DFT results

formula; symmetry; theory; remark; result; measured
monoclinic Pt3CTe; No. 14; r2SCAN+rVV10; -; calculated band gap E_g 0.0 eV; -
LiSi3BO8; P1; a learned potential, on a structure that the potential relaxed and DFT didn't; -; "volume of the MLFF-optimized structure without DFT optimization 11.18 Å³/atom; ΔE_f with both energy and relaxation from an ML potential instead of DFT -3.008 eV/atom; MLIP energy above competing phases (MLIP-relaxed structure, no DFT relaxation) 38 meV/atom"; -
monoclinic K3SiTe3; No. 12; diffusion Monte Carlo on cohesion (with LDA's fixed nodes, against r2SCAN); -; diffusion Monte Carlo correction to the cohesive energy 0.11 eV/atom; -
triclinic Ge4Se3S; No. 2; r2SCAN+rVV10; -; heat of formation -0.2 eV/atom; -
monoclinic K2Si2O5·10H2O; No. 5; r2SCAN+rVV10; -; cell volume per atom 8 Å³/atom; -
monoclinic ZnCr2ZrSe6; No. 10; r2SCAN+rVV10; the magnetic order is undecided; "maximum local magnetic moment 2.90 Bohr magnetons; net magnetization 0.32 T; energy of the lowest non-ferromagnetic order relative to the ferromagnetic state 0.0 meV per magnetic atom"; -
InBi2; C2/m; r2SCAN+rVV10; -; cell volume per atom 32 Å³/atom; -
cubic Laves phase ScFe2; -; DFT-r2SCAN; -; net magnetization 1.1 μ_B/atom; ScFe2 (P63/mmc): saturation moment per atom = 0.7733 μB (powder, 4 K, magnetometry)